Computed values

Calculations on LiB2F7 (space group P21) with DFT (PBE) yield an average volume per atom of 11.9 Å^3/atom.
Calculations on antifluorite PdK$_{2}$Cl$_{6}$ with DFT (r2SCAN) yield an average volume per atom of 25.8 Å^3/atom. In experiments on PdK2Cl6 (Fm-3m), the volume is 24.86 Å³/atom (diffraction).
Calculations on Ta$_{2}$NiEuBa$_{2}$O$_{9}$ (space group P-3m1, #164) with r2SCANh yield an average volume per atom of 13.2 Å^3/atom.
With DFT (r2SCAN), we obtain for AuPbF$_{8}$ (space group P1, #1) an average volume per atom of 15.6 Å^3/atom.
Calculations on ReMn$_{3}$O$_{6}$ (space group P1, #1) with r2SCAN+U yield an average volume per atom of 11.3 Å^3/atom.
Calculations on orthorhombic lanthanum actinium molybdenum nitride LaAcMo2N6 (space group Pmc21, No. 26) with r2SCAN+D4 yield an average volume per atom of 13.3 Å^3/atom.
With DFT (r2SCAN), we obtain for LaCo2 (space group P6/mmm) an average volume per atom of 19.8 Å^3/atom.
Calculations on CuV2S4 (space group I41/amd) with DFT (r2SCAN) yield an average volume per atom of 17.1 Å^3/atom.
With r2SCAN+rVV10, we obtain for TlGeBr$_{3}$ (space group Pnma, #62) an average volume per atom of 30.7 Å^3/atom.
With r2SCAN+rVV10, we obtain for tetragonal Mn2RhSn (space group I-4m2) an average volume per atom of 15.5 Å^3/atom.
Calculations on PbCa$_{2}$F$_{6}$ (space group P-62m, #189) with hybrid DFT (HSE06) yield an average volume per atom of 13.8 Å^3/atom.
With DFT (PBE), we obtain for NbCuS$_{2}$ (space group P6$_{3}$mc, #186) an average volume per atom of 16.6 Å^3/atom.
With r2SCAN+U, we obtain for Li2Mn3NbO8 (space group C2/m) an average volume per atom of 10.9 Å^3/atom.
Calculations on CdErCsTe$_{3}$ (space group Cmcm, #63) with DFT (PBE) yield an average volume per atom of 38.8 Å^3/atom. In experiments on CdErCsTe3 (Cmcm), the volume is 36.59 Å³/atom (293 K, diffraction).
With r2SCAN+rVV10, we obtain for TcCs$_{2}$NCl$_{5}$ (space group I4mm, #107) an average volume per atom of 28.4 Å^3/atom.
With PBE+U, we obtain for Cr$_{3}$FeLi$_{4}$O$_{8}$ (space group P-4m2, #115) an average volume per atom of 9.0 Å^3/atom.